silica (I-42d), +3% axial strain in the [110] direction
functional: HSE06
calculated minimum direct band gap: 7.447 eV
observed: unstrained SiO2 (P42/mnm): optical gap 8.75 eV (single crystal, 290 K, optical absorption threshold)

KAgZn<sub>3</sub>O<sub>4</sub> (Cm), +0.8% biaxial strain parallel to (010)
functional: HSE06
remark: without LO-TO splitting
highest optical phonon frequency at Γ: 594 cm^-1

HfTiAgCu (P4mm)
functional: PET-OMat-S (machine-learned potential)
bulk modulus: 115 GPa

In<sub>3</sub>P<sub>2</sub>Sb (I-4m2)
functional: PBEsol
formation energy from the elements: -0.12 eV/atom